Computed values

Crystal	Symmetry	Case	Method	Result	experiment
KLaO2	P63/mmc	-	PBEsol	Voigt–Reuss–Hill shear modulus 33.23 GPa; Hill-averaged Young's modulus 86.17 GPa; C11 164.2 GPa; C12 60.60 GPa; C13 28.29 GPa	-
HfSn2GeO8	P2/m	-	N12	formation enthalpy -2.1 eV atom⁻¹	-
3R-WS2	-	P = 2 GPa	r2SCAN+D3(BJ)	lowest optical-branch frequency at the BZ center (negative for an imaginary mode) 304.5 1/cm; lattice thermal conductivity at 300 K, averaged over x, y and z 134.2 W m-1 K-1; in-plane (⊥ c) lattice thermal conductivity at 300 K 197.6 W m-1 K-1; phonon thermal conductivity along the c-axis at 300 K 7.342 W m-1 K-1; average κL at 300 K (isotopically pure) 188.9 W m-1 K-1	WS2 (P63/mmc) at ambient pressure: thermal conductivity = 53 W/(m K) (bilayer), thermal conductivity = 124 W/(m K) (in the basal plane, 295 K), thermal conductivity = 1.7 W/(m K) (along c, 295 K)
Al4GaP4As	Imm2	-	r2SCAN-L	theoretical bandgap energy 1.8 eV	-